First-principles data

- MgZnSi2Sb3P (P1), -1.6% uniaxial strain along [001]: PET-MAD-S 1.6+D3(BJ) (machine-learned potential) volume 25.6 Å³ per atom
- Cs5AgCl4 (I4/mmm, #139): PET-MAD-S 1.6 (machine-learned potential) volume 44.2 Å³ per atom
- barium monoaluminate (C2, #5), -1.2% strain applied along the [001] axis: r²SCAN (remark: doubtful) volume 14.8 Å³ per atom [lab value: unstrained BaAl2O4 (P6322): volume = 14.88 Å³/atom (diffraction)]
- Y2Ni2GeSi (P-6m2, #187): GGA-PBEsol volume 17.5 Å³ per atom
- 1T-palladium diselenide: HSE volume 20.4 Å³ per atom [lab value: PdSe2 (Pbca): volume = 21.20 Å³/atom (diffraction)]
- Ga3In2Bi3Sb2 (C2, #5): GGA-PBEsol volume 32.7 Å³ per atom
- MgHg2O3 (Immm): r²SCAN (remark: doubtful: it relaxed to a cell whose proportions differ from the given one's by over 8%) volume 13.3 Å³ per atom
- La4In2O (I4/mmm, #139): BLYP volume 31.8 Å³ per atom